Simulation summary

## PbSi4C4Sn (#44)
r²SCAN+rVV10 results
remark: doubtful: it includes the strain energy of another functional's geometry
ΔH_f: 0.2 eV/atom

## YSc4N5 (#166)
PBE results
unit cell dimension a: 3.249 Å
lattice parameter c: 39.78 Å
mass density: 4.641 g/cm³
nearest-neighbor distance averaged over all atoms: 2.288 Å

## LaAuAl3 (#107)
PBE results
density of states within about 0.2 eV of the Fermi energy: 0.265 states/eV per atom
polarization-averaged intraband plasma energy: 4.009 eV
in-plane Drude plasma frequency: 4.120 eV
free-carrier plasma energy in the c direction: 3.778 eV
direction-averaged resistivity scaling figure of merit (ρ_0λ): 22.27 10⁻¹⁶ Ω m²
in-plane ρλ product: 21.69 10⁻¹⁶ Ω m²

## tungsten phosphide (#194)
PBEsol results
volume: 14 Å³/atom
observed: WP (Pnma): volume = 14.39 Å³/atom (diffraction)

## In2GaAlN4 (#8), uniaxial ε_[100] = +2%, ε_⊥ = 0
HSE06@PBE results
theoretical energy gap: 1.6 eV

## cassiterite (tin dioxide)
PET-OMat-S (machine-learned potential) results
frequency of the lowest Γ-point optical mode (negative values denote imaginary frequencies): -67.17 1/cm

## Sc2AlN3 (#164), +1.2% [0001] uniaxial strain
PBEsol results
CBM effective mass: 0.31 m0

## IGZO (#160), uniaxial ε_[11-20] = -3%, ε_⊥ = 0
PBEsol results
nearest-neighbor distance averaged over all atoms: 1.965 Å
distance from gallium to the closest atom in its first coordination shell: 1.885 Å
longest Ga–X distance (X = first-shell neighbor): 1.968 Å

## Ba4Mg2In2Si3Ge (#42)
optB88-vdW results
theoretical energy gap: 0.0 eV

## SnSi2 (#156)
WC results
remark: doubtful: the gap is so narrow that the bands may be crossed or inverted
theoretical E_g (direct): 0.028 eV

## HgSbSe2S, nanosheet
r2SCAN results
electron affinity χ: 4.9 eV

## MoSiC2 (P3m1), at 8 GPa
r2SCAN results
volume: 11 Å³/atom